Q: What does MACE-MPA-0 (machine-learned potential) give for manganese(II) oxide [R-3m, no. 166] ((0001) plane strained biaxially by -3.6%)?
A: The average volume per atom is 11.1 Å³ per atom.
Measurements on unstrained MnO (Fm-3m) find a volume of 10.99 Å³/atom (diffraction).

Task: estimate the PBEsol result for calcium ruthenium trioxide [P6_3/mmc, no. 194].
Answer: calculated energy gap 0.00 eV
Experimentally, CaRuO3 (Pnma) has a band gap of 0 eV (a metal, no gap).

Q: What does HSE06+D3 give for C10H6Se2 [P-1] (+2% biaxial strain in the (001) plane)?
A: The cell parameter a is 5.860 Å, the unit cell dimension b is 8.096 Å, the cell parameter along the c axis is 9.868 Å, the density ρ is 2.080 g/cm³, the mean NN distance is 1.238 Å and the d_min(C–first shell) is 1.079 Å.

Task: estimate the r2SCAN result for SiGe [P-4m2, no. 115].
Answer: cell parameter a 3.923 Å, cell parameter along the c axis 11.09 Å, density ρ 3.917 g/cm³ and mean NN distance 2.390 Å

Q: What does PET-OMat-S (machine-learned potential) give for MnAl [P4/mmm] (+3% uniaxial strain along [110])?
A: The total energy per atom referenced to zero strain is 5.527 meV atom⁻¹ and the uniaxial normal stress (compression negative) is 4.645 GPa.

Q: What does PBEsol give for Fe5Ga3 [Cmmm]?
A: The calculated energy gap is 0.00 eV.

Task: estimate the PET-OMat-S (machine-learned potential) result for AlTaK2O6 [Fm-3m, no. 225] (uniaxially strained by -3% along [001]).
Answer: average volume per atom 12.2 Å³ per atom

Task: estimate the SevenNet-l3i5 (machine-learned potential) result for FeCo4Pd2Pt3 [Pmm2] (at 5 GPa).
Answer: average volume per atom 13.2 Å³ per atom

Task: estimate the PBEsol result for Ta2NiF12 [P-1, no. 2].
Answer: largest local magnetic moment (spin contribution) 1.763 Bohr magnetons

Q: What does PET-OMAD-S (machine-learned potential) give for V6C3B [R3, no. 146]?
A: The bulk modulus K is 244 GPa.

Task: estimate the r2SCAN result for MgAu4Ca5 [P4/mmm, no. 123] (uniaxially strained by +2.4% along [001]).
Answer: electronic density of states near the Fermi level (within about 0.2 eV) 0.674 states/eV per atom, total energy per atom referenced to zero strain 1.386 meV atom⁻¹ and uniaxial normal stress (compression negative) 0.682 GPa

Q: What does PBE0-1/3 give for Li3AsO4 [P-43n] (+1.5% biaxial strain in the (001) plane)?
A: The calculated energy gap is 7.55 eV.

Q: What does BLYP give for FeMgCl6 [R-3, no. 148]?
A: The net magnetization is 0.50 μ_B/atom.

Q: What does r²SCAN+rVV10 give for Mn6SiC2F6 [P-31m]?
A: The ΔHf is -1.43 eV per atom.

Task: estimate the MACE-MPA-0 (machine-learned potential) result for barium orthostannate [Fddd, no. 70].
Answer: bulk modulus K 57 GPa

Task: estimate the LDA (VWN) result for Cu4Pt5Co [P4/mmm, no. 123].
Answer: net magnetization 0.27 μ_B/atom